DFT-r2SCAN run on Y2PtTe in R-3m (remark: without LO-TO splitting) finished: top zone-centre optical mode = 175 cm^-1
DFT-r2SCAN run on Sr3AsFBr2 in P4/mmm (remark: without LO-TO splitting) finished: top zone-centre optical mode = 195 cm^-1
DFT-HSE06 run on Ge₃Si₂ in I4₁/amd (remark: without LO-TO splitting) finished: top zone-centre optical mode = 481 cm^-1
PET-MAD-S 1.6 (machine-learned potential) run on CaBaS₂ in R3̄m, +0.8% equibiaxial strain in (0001) (remark: without LO-TO splitting) finished: top zone-centre optical mode = 250 cm^-1
DFT-r2SCAN run on lithium gallium telluride in I4/mcm (remark: without LO-TO splitting) finished: top zone-centre optical mode = 233 cm^-1 [measured: LiGaTe2 (I-42d): highest zone-centre phonon 340 cm⁻¹ (Raman and infrared spectra)]
DFT-r2SCAN run on lanthanum zirconate in C2/m (remark: without LO-TO splitting) finished: top zone-centre optical mode = 776 cm^-1
DFT-PBEsol run on RbHg2InSe4 in I222 (remark: without LO-TO splitting) finished: top zone-centre optical mode = 238 cm^-1
DFT-PBEsol run on Sr₃BaSbBr₅ in Imm2, (010) plane strained biaxially by -2.4%, remaining dimensions unchanged (remark: without LO-TO splitting) finished: top zone-centre optical mode = 167 cm^-1
r2SCAN+D3(BJ) run on α-Bi₂SeO₅ in Aem2 (remark: without LO-TO splitting) finished: top zone-centre optical mode = 818 cm^-1
DFT-r2SCAN run on hcp cadmium in P6₃/mmc, P = 1.5 GPa (remark: doubtful: two programs disagree under PBEsol; without LO-TO splitting) finished: top zone-centre optical mode = 94 cm^-1
PET-OMAD-S (machine-learned potential) run on VCoGe in P63/mmc, -2.4% biaxial strain in the (0001) plane (remark: without LO-TO splitting) finished: top zone-centre optical mode = 338 cm^-1
DFT-PBEsol run on Ca₃AsClBr₂ in P4/mmm (remark: without LO-TO splitting) finished: top zone-centre optical mode = 222 cm^-1
DFT-PBEsol run on full-Heusler Fe₂MnSi, +1.5% [001] uniaxial strain, lateral dimensions fixed (remark: without LO-TO splitting) finished: top zone-centre optical mode = 340 cm^-1
PET-OMat-S (machine-learned potential) run on AlIn₂PSb₂ in Cm, P = 4 GPa (remark: without LO-TO splitting) finished: top zone-centre optical mode = 433 cm^-1
HSE12 run on Sc₂CuLiS₄ in I4̄2m (remark: without LO-TO splitting) finished: top zone-centre optical mode = 351 cm^-1
DFT-PBEsol run on Au3TaSeTe3 in R3m (remark: without LO-TO splitting) finished: top zone-centre optical mode = 243 cm^-1
MACE-MPA-0 (machine-learned potential) run on SrBaB₂O₅ in P1 (remark: without LO-TO splitting) finished: top zone-centre optical mode = 1295 cm^-1
DFT-PBEsol run on TiBaAs₂ in P6₃/mmc, +3.6% equibiaxial strain in (0001) (remark: without LO-TO splitting) finished: top zone-centre optical mode = 236 cm^-1
DFT-r2SCAN run on InHCl in I4/mmm (remark: without LO-TO splitting) finished: top zone-centre optical mode = 4373 cm^-1
r2SCAN+D3(BJ) run on PtSeTe in P-3m1, -2.25% uniaxial strain along [1-100], other dimensions held (remark: without LO-TO splitting) finished: top zone-centre optical mode = 216 cm^-1
DFT-HSE06 run on NbYS₄ in P2/c, same cell size and shape as LaNbS₄ (remark: without LO-TO splitting) finished: top zone-centre optical mode = 407 cm^-1
DFT-HSE06 run on molybdenum phosphide in P6̄m2, +2% equibiaxial strain in (112̄0) (remark: without LO-TO splitting) finished: top zone-centre optical mode = 407 cm^-1 [measured: unstrained MoP (P-6m2): highest zone-centre phonon 409 cm⁻¹ (single crystal, Raman at room temperature)]
DFT-PBEsol run on TaNb2W3C3 in P3m1 (remark: without LO-TO splitting) finished: top zone-centre optical mode = 679 cm^-1
DFT-r2SCAN run on L12 Pt₃Hf (remark: without LO-TO splitting) finished: top zone-centre optical mode = 165 cm^-1
r2SCAN+D3(BJ) run on Mo₃WSe₈ in P6̄m2 (remark: without LO-TO splitting) finished: top zone-centre optical mode = 357 cm^-1
DFT-r2SCAN run on PbSi₂CGe₂ in P3m1, +1% equibiaxial strain in (112̄0) (remark: without LO-TO splitting) finished: top zone-centre optical mode = 723 cm^-1
DFT-PBEsol run on Ag₃CuNa₂Cl₆ in C2, -1.2% equibiaxial strain in (100) (remark: without LO-TO splitting) finished: top zone-centre optical mode = 245 cm^-1
BEEF-vdW run on AlZr₂Cd in P4/mmm (remark: without LO-TO splitting) finished: top zone-centre optical mode = 312 cm^-1
DFT-r2SCAN run on Sn₃GeO₈ in R3̄ (remark: without LO-TO splitting) finished: top zone-centre optical mode = 691 cm^-1
PET-OMAD-S (machine-learned potential) run on AuNb₃ in P4/mmm (remark: without LO-TO splitting) finished: top zone-centre optical mode = 222 cm^-1
DFT-r2SCAN run on NiPdV in P6̄m2 (remark: without LO-TO splitting) finished: top zone-centre optical mode = 270 cm^-1
DFT-r2SCAN run on silver dicyanamide in Pnma, -3% uniaxial strain parallel to [001] (remark: without LO-TO splitting) finished: top zone-centre optical mode = 2350 cm^-1